Computed values

At the MACE-MPA-0 (machine-learned potential) level, the magnesium indium oxide Mg₆In₂O (space group P4/mmm, tetragonal) shows a bulk modulus of 45 GPa.
According to rVV10, CdSb₂S₄ (space group C2/m, monoclinic) has a bulk modulus of 32 GPa.
According to LDA, Si₃GeSn₂ (space group P3m1, trigonal) has a bulk modulus of 70 GPa.
According to rVV10, VPtSSe₃ (space group Pm, monoclinic) has a bulk modulus of 45 GPa.
According to HSE, intermetallic LaZn₃Al (space group I4mm, tetragonal) has a bulk modulus of 70 GPa.
According to GGA-PBEsol, intermetallic AuIn₄ (space group Ccce, orthorhombic) has a bulk modulus of 55 GPa.
According to GGA-PBEsol, the molybdenum nitride Mo₃N₂ (space group R3̄m, rhombohedral) has a bulk modulus of 347 GPa.
At the SevenNet-l3i5 (machine-learned potential) level, KAg₂PO₃S (space group Cm, monoclinic) shows a bulk modulus of 36 GPa.
At the HSE level, WPtCd (space group P4/nmm) shows a bulk modulus of 157 GPa.
At the GGA-PBEsol level, intermetallic Eu₁₀MgCd (space group I4/mmm, tetragonal) shows a bulk modulus of 19 GPa.
According to PBE0+SOC, Ca₂SiO₄ (space group Fddd, orthorhombic) has a bulk modulus of 105 GPa. As measured, Ca2SiO4 (P21/c) has a bulk modulus of 103 GPa (powder).
At the PET-MAD-S 1.6 (machine-learned potential) level, intermetallic RhPd₂In₃ (space group P4/mmm, tetragonal) shows a bulk modulus of 121 GPa.